First-principles data

| Compound | Symmetry | System | Functional | Remark | Result | expt. |
|---|---|---|---|---|---|---|
| amorphous phase of In-Ga-Zn-O with 3:1:1 cation stoichiometry | - | Zn atom (bonded to 4 O; 3.60 Å from the defect) at an O vacancy holding one H (charge +1; as H on metal; the missing O was bonded to 3 In and 1 Ga; nearest metals Ga at 1.7 Å, In at 2.3 Å, In at 2.6 Å, In at 2.7 Å and In at 3.3 Å) | r2SCAN | not checked against measurements; a learned potential made the glass; without the cell's charged background, about 0.2 eV higher per unit of positive charge; with the core hole its sign may differ | initial-state Zn 1s binding energy relative to the average for zinc in the defect-free film 0.07 eV; Zn 1s binding energy shift without final-state effects, relative to the same atom in the absence of the defect 0.19 eV | - |
| hexagonal tungsten carbide WC | #187 | Ru replacing C | optB86b-vdW on r²SCAN geometries | not checked against measurements | Ru impurity formation energy, referenced to bulk Ru and diamond 7.79 eV | - |
| reaction HfOF2(g) + e⁻ → HfOF⁻(g) + F(g) | - | - | B2GP-PLYP-D3(BJ)//ωB97X-D3(BJ) | not checked against measurements | thermochemical threshold E_th(0 K) 4.46 eV | - |
| c-In2O3 | - | Br replacing O | DD-RSH-CAM + a hydrogenic model with r²SCAN's band mass | the host's gap may be too wide; this method missed its lab check | E(+/0) - E_VBM 3.65 eV; E_CBM - E(+/0) 0.03 eV | - |
| N(CH3)2* on Si-terminated C54-TiSi2(111) precovered with 17.6 Si*/nm² | - | 1.36 nm² surface supercell | rev-vdW-DF2 | the surface itself rearranges; the layer rearranges into a lower form than its reference; the layer has a lower arrangement that the search missed; the search may have missed a lower arrangement of the layer | net adsorbate charge (Bader partitioning of the electron density) -0.74 e; adsorbate-induced work function change -0.23 eV; highest harmonic vibrational frequency of the adsorbate 2999 1/cm | - |
| gaseous SeF | - | name: selenium monofluoride | CCSD(T)//ωB97X-D3(BJ) | - | EA_ad 2.24 eV | - |
| 3-layer stack of WSi2N4 in AbBcBbA CaAbAaC AcCbCcA stacking | - | site order: bottom to top, uppercase = anion | optB86b-vdW | not checked against measurements | vacuum-aligned VBM (upper-side vacuum) -5.255 eV; energy of the conduction band bottom with the top-side vacuum level set to zero -3.374 eV | - |
| amorphous In-Zn oxide (In:Zn = 5:1) | - | O atom (bonded to 4 In; 3.98 Å from the defect) at an O vacancy (charge 0; the missing O was bonded to 3 In; nearest metals In at 1.9 Å, In at 2.5 Å, In at 2.5 Å, In at 3.1 Å and In at 3.3 Å) | HSE06 on r²SCAN geometries | such values missed their lab check; a learned potential made the glass; it may ionize in a larger cell | nuclear quadrupole coupling constant C_Q of ¹⁷O -1.65 MHz | - |
| otherwise adsorbate-free β2(2×4) GaAs(001) | - | reaction Ga(CH3)2* → GaCH3* + CH3* (decomposition of an adsorbed fragment; the group's CH3 moves to a surface Ga atom that is two bonds from its site, and its Ga atom bonds to a surface As atom that is bonded to its site) at a threefold atom at the trench's edge and the dimer atom that it bears (Ga-CH3 and As-Ga(CH3)2), surface cell area 2.55 nm² | HSE06-D3(BJ)//r²SCAN+rVV10 | r2SCAN+rVV10 missed its lab check on barriers; the surface rearranged as it relaxed | reaction barrier 1.27 eV; reverse activation energy 0.91 eV | - |
| Zn-O bond cleavage in Zn(OH)(H2O)2-OGa(OH)2(H2O) (a cluster model for In, Ga, Zn or Sn oxides such as IGZO or ITO) by OH⁻ in aqueous solution | - | hydrolysis in 1 M etchant with 3 extra explicit solvent waters | B3LYP-D4/C-PCM | this method missed its lab check; the metal has fewer neighbors than in many solids, so may react far more easily than its film; the metal may hold too few waters; ωB97M-V's barriers on metals are below measured ones; forms with a further bridge, which can be much lower, were left out | free-energy increase ΔG at 25 °C between the two states identified by ωB97M-V as setting the barrier 36.2 kJ/mol | - |
| IrSi | Pnma | (111) surface, outer planes as cut: Si/Ir/Si2/Ir at depths of 0.0/0.2/0.3/0.5 Å, axes: 5.6 × 3.3 × 6.3 Å | RPBE//rev-vdW-DF2 | not checked against measurements | work function φ 4.52 eV | IrSi (Pnma): work function = 5.08 eV (photoemission in UHV) |
| isolated slab of 10 cation layers cleaved from bulk brookite TiO2 parallel to (100) | - | pristine surface, indexed using lattice parameters 9.2, 5.4 and 5.1 Å | r²SCAN+rVV10 | not checked against measurements | cation Bader charge averaged over cation layer 1 on both sides (layer 1 = outermost) 2.24 e; cation Bader charge averaged over cation layer 2 on both sides (layer 1 = outermost) 2.35 e; cation Bader charge averaged over cation layer 3 on both sides (layer 1 = outermost) 2.35 e; cation Bader charge averaged over cation layer 4 on both sides (layer 1 = outermost) 2.35 e; cation Bader charge averaged over cation layer 5 on both sides (layer 1 = outermost) 2.35 e | - |